First-principles data

Crystal, Space group, Case, Functional, Remark, Result, expt.
CdI2-type MgCl2, -, under biaxial strain of +0.5% in the (0001) plane, rVV10, without LO-TO splitting, highest Γ-point phonon frequency 328 1/cm, -
CsSbP2O8, P-3, uniaxially strained by -0.8% along [0001], HSE06@PBE, -, calculated direct band gap 5.182 eV, -
CoNi2Ge6, I4/mmm, under biaxial strain of -1% in the (001) plane, DFT (PBE), -, V/N 15.5 A^3/atom, -
HfSe2, -, "free-standing 2D crystal, strained +1.6% along both in-plane axes", DFT-LDA, -, frequency of the lowest Γ-point optical mode (negative values denote imaginary frequencies) 96.99 1/cm, -
α-SnO, P4/nmm, -, rev-vdW-DF2, -, V/N 17.9 A^3/atom, volume 17.46 Å³/atom (diffraction)
Sn3Ge2, P4/mbm, "+1% uniaxial strain along [110], other dimensions held", revTPSS, -, DOS near E_F (about ±0.2 eV) 0.483 states/eV per atom, -
Hf5GaSn3, P6_3/mcm, -, r2SCAN meta-GGA, -, DOS near E_F (about ±0.4 eV) 0.507 states/eV per atom, -
YScAl2O6, I-42m, -, SevenNet-l3i5+D3(BJ) (machine-learned potential), -, frequency of the lowest Γ-point optical mode (negative values denote imaginary frequencies) -229.4 1/cm, -
antiperovskite La3AlN, Pm-3m, -, DFT (PBEsol), -, V/N 25.4 A^3/atom, -
Nb2CuCo, P4/mmm, -, MACE-MPA-0 (machine-learned potential), -, V/N 14.8 A^3/atom, -
Rb2CsScF6, I4/m, -, LAK, -, electron effective mass m* 0.51 m₀, -
ordered NbAs0.5P0.5, Imm2, under biaxial strain of +1% in the (001) plane, DFT (PBE), doubtful, DOS near E_F (about ±0.2 eV) 0.182 states/eV per atom, -
Ba6ZrSnO2, P4/mmm, uniaxially strained by +2% along [001], PET-MAD-S 1.6 (machine-learned potential), -, E_strain 1.525 meV per atom; σ_uniaxial (tensile > 0) 0.721 GPa, -
Sn2CGe, P-4m2, -, PET-OMAD-S (machine-learned potential), without LO-TO splitting, highest Γ-point phonon frequency 488 1/cm, -
ordered Ga0.5Al0.5N, P3m1, "under biaxial strain of +1% in the (0001) plane, other dimensions fixed", DFT (PBE), -, calculated E_gap 2.59 eV, -
rock salt ZnTe, -, -, SevenNet-l3i5 (machine-learned potential), -, V/N 24.0 A^3/atom, ZnTe (F-43m): volume 28.08 Å³/atom (diffraction)